DFT results

| Crystal | Space group | System | Theory | Remark | Result | measured |
|---|---|---|---|---|---|---|
| MoSSe | Cm, monoclinic | 2D sheet, number of layers: 5 | PBE+D3(BJ) | - | calculated lowest direct band-gap energy E_dir 1.204 eV | - |
| Ge2N2O | Cm, monoclinic | - | PBE | - | a-axis length 5.850 Å; unit-cell parameter b 9.460 Å; cell parameter along the c axis 5.193 Å | - |
| Cs2F6Mn | Fm-3m, cubic | - | PET-OMat-S+D3(BJ) (machine-learned potential) | - | mean atomic volume 20.5 A^3/atom | - |
| GaGe2ScTe5 | P3m1, trigonal | - | rVV10 | - | mean density of states in a window of roughly ±0.4 eV centred on EF 0.390 states/eV per atom | - |
| O5Ta2(010) | Pmmn, orthorhombic | 6.6 Å thick film | PBE | - | surface energy γ 0.65 J m-2 | - |
| MoTe2 | - | neutral vacancy on the Te sublattice (V_Te) in a sheet, calculated in a cell of 36 atoms | PBEsol | - | IP 4.94 eV | - |
| GaInN2(11-20) | P3m1, trigonal | 6.7 Å thick film | HSE06@PBE | - | IP 6.17 eV | - |
| AsP | R3m | - | PBE | doubtful: it includes the strain energy of another functional's geometry | heat of formation 0.07 eV atom⁻¹ | - |
| GeO4Ti(100) | Cmmm, orthorhombic | 9.6 Å thick film | PBEsol | - | calculated band gap Eg 1.08 eV | - |
| Pt3Ru | Pm-3m, cubic | - | PBEsol | - | mean density of states in a window of roughly ±0.4 eV centred on EF 1.418 states/eV per atom; direction-averaged Drude plasma frequency 7.650 eV; ρ × λ (directional average) 4.345 10⁻¹⁶ Ω m²; ΔE_mix vs. Fm-3m Pt and Fm-3m Ru 34.55 meV per atom | - |
| rutile-type F2Pd(001) | - | 6.9 Å thick film | PBE | - | WF 5.53 eV | - |
| rutile O2Ti | - | - | PW91 | - | mean atomic volume 10.7 A^3/atom | volume 10.41 Å³/atom (diffraction) |
| gamma-N3Nb4(100) | - | 8.7 Å thick film | PET-OMAD-S (machine-learned potential) | - | surface energy γ 1.47 J m-2 | - |
| GeSi5 | Imm2, orthorhombic | - | HSE06 | - | calculated band gap Eg 1.18 eV | - |
| Fe2PtNi | Pmmm | (110) surface, 8.5 Å film | WC | - | magnetic moment 1.69 μ_B/atom | - |
| Pd3Pt2(001) | Immm, orthorhombic | 13.9 Å thick film | MACE-MPA-0 (machine-learned potential) | - | surface energy γ 1.76 J m-2 | - |